First-principles data

- Ta2O5 (1 1 0) surface [Cmmm, No. 65], 7.4 Å thick layer: optB88-vdW electron affinity 3.96 eV [experiment: Ta2O5 (phase not stated): electron affinity 3.2 eV]
- Ga2AlN3 (11-20) surface [P3m1, No. 156], 9.5 Å thick layer: r²SCAN+rVV10 electron affinity 3.85 eV
- ordered Sb2S1.5Se1.5 [Pmn21, No. 31], 2D sheet, layer count 1: PBE+D3(BJ) (remark: doubtful) electron affinity 4.40 eV
- MgZrN2 (11-20) surface [R-3m, No. 166], 6.4 Å thick layer: rVV10 electron affinity 2.66 eV
- InGa2PAs2 (1 0 0) surface [Imm2, No. 44], 8.1 Å thick layer: PBE+D3(BJ) electron affinity 3.94 eV
- SnSiO4 [Cmmm], (010) surface, 12.9 Å film: PBE0@PBE electron affinity 4.98 eV
- ordered Sn0.5Ge0.5O2 (0 0 1) surface [P2/c, No. 13], 10.1 Å thick layer: DFT-r2SCAN electron affinity 6.58 eV
- Bi3SbSe3Te3 [Pm, No. 6], 2D sheet, 2L: PBEsol+D3(BJ) electron affinity 4.81 eV
- Sc2InAlN4 [P3m1], (11-20) surface, 5.2 Å film: DFT-PBE electron affinity 3.23 eV
- wurtzite InSb (10-10) surface, 15.7 Å thick layer: DFT (LDA) electron affinity 4.30 eV [experiment: InSb (F-43m): electron affinity 4.59 eV]
- AlTaN2O (0 1 0) surface [Cc, No. 9], 6.1 Å thick layer: vdW-DF-cx electron affinity 3.55 eV
- wurtzite BN (10-10) surface, 8.8 Å thick layer: RPBE electron affinity 2.46 eV [experiment: BN (cubic, F-43m): electron affinity -0.3 eV]
- InGaNAs [P3m1], (11-20) surface, 5.6 Å film: DFT-PBEsol electron affinity 4.70 eV
- AuCu3O2 (0001) surface [R-3m, No. 166], 11.6 Å thick layer: DFT-PBEsol electron affinity 4.98 eV
- B2NP (11-20) surface [R3m, No. 160], 8.7 Å thick layer: DFT-r2SCAN electron affinity 4.43 eV
- ordered GaTe0.25Se0.25S0.5, 2D sheet: RPBE (remark: doubtful) electron affinity 3.57 eV
- α-Al2O3 (0001) surface, 4.3 Å thick layer: HSE06@PBE electron affinity 1.84 eV [experiment: Al2O3 (phase not stated): electron affinity 1.92 eV]
- KYS2 (11-20) surface [R-3m, No. 166], 4.1 Å thick layer: DFT-PBE electron affinity 2.31 eV
- ilmenite-type LiNbO3 [R-3], (0001) surface, 18.9 Å film: HSE06@PBE electron affinity 1.99 eV [experiment: LiNbO3 (R3c): electron affinity 1.5 eV]
- HfSiO4 [F-43m], (110) surface, 8.7 Å film: HSE06@PBE electron affinity 4.71 eV
- GaAlN2, (11-20) film, about 8 Å thick, with In for the outermost Al: PW91 electron affinity 4.05 eV
- WSSe [P3m1, No. 156], 2D sheet, layer count 1: DFT-PBE (remark: doubtful) electron affinity 4.05 eV
- A-type Lu2O3 (0001) surface [P-3m1, No. 164], 11.4 Å thick layer: DFT-PBEsol electron affinity 2.92 eV [experiment: Lu2O3 (Ia-3): electron affinity 2 eV]
- alpha-Bi2O3 (1 0 0) surface, 10.8 Å thick layer: DFT-PBEsol electron affinity 2.14 eV
- Hg3B2O6 [R-3c, No. 167], 2D sheet, layer count 1: DFT (LDA) electron affinity 2.95 eV
- ordered Ga0.5Al0.5Te, 2D sheet, biaxial strain ε∥ = -0.8%: DFT-PBEsol (remark: doubtful) electron affinity 3.66 eV
- Ga3Sb2P [Imm2], (010) surface, 18.7 Å film: PBE+D3(BJ) electron affinity 4.19 eV
- ordered Ga0.5Al0.5As (11-20) surface [P3m1, No. 156], 8.1 Å thick layer: DFT-PBEsol electron affinity 3.72 eV
- Ga6TeSe5 [Cm], sheet, 1 layer: DFT (LDA) (remark: doubtful) electron affinity 3.83 eV
- α-quartz SiO2 (0001) surface, 16.3 Å thick layer: DFT-PBEsol electron affinity 4.57 eV [experiment: SiO2 (amorphous): electron affinity 0.9 eV (300 K, approximate)]
- ZnCl2 [R-3m, No. 166], 2D sheet, 2L: DFT (LDA) electron affinity 3.88 eV
- stibnite Sb2S3 [Pnma], sheet, 1 layer: r²SCAN+rVV10 electron affinity 4.08 eV